Simulation summary

Within detailed balance with unit sticking on optB88-vdW//rev-vdW-DF2, CH3CHCH2 on the (111) surface of platinum (remark: the same calculation in rev-vdW-DF2 missed its lab check on binding energies) is found to have a log10(k_des/s⁻¹) at 200 °C of 2.6, a log10(k_des/s⁻¹) at 300 °C of 5.2 and a log10(k_des/s⁻¹) at 400 °C of 7.0.
Within r²SCAN, Mo3Si in #223 (structure type: Cr3Si) is found to have an a of 4.885 Å. Experimentally, it has a = 4.89 Å.
Within LAK ΔSCF on r2SCAN geometries, a Zn atom (neighbours O at 1.89, 2.00, 2.01 and 2.14 Å; nearest metal Ga at 2.97 Å; 2.6 Å from the defect) at interstitial H (charge +1; as a hydroxyl; nearest metals Zn at 2.6 Å, Zn at 2.6 Å, Zn at 2.7 Å, Zn at 3.1 Å and Ga at 3.4 Å) in amorphous Ga-Zn-O with Ga:Zn = 1:5 (remark: not checked against measurements; a learned potential made the glass; includes a lasting rearrangement of the glass; without the cell's charged background, about 0.2 eV higher per unit of positive charge) is found to have a Zn 2p core-level binding energy shift relative to the Zn average in the defect-free film of 0.40 eV.
an P atom dissolved interstitially in amorphous Ti35Al15N50 (seeded in the largest open-volume sites and relaxed, site-averaged) was studied in r²SCAN (remark: this method missed its lab check; a learned potential made the glass; other atoms move most in some hops; some hops don't start from their lowest state; single hops understate the barrier to diffusion), where its lowest barrier for a single hop equals 1.55 eV and its E_sol at the saddle point of the easiest hop, referenced to bulk P equals 1.49 eV.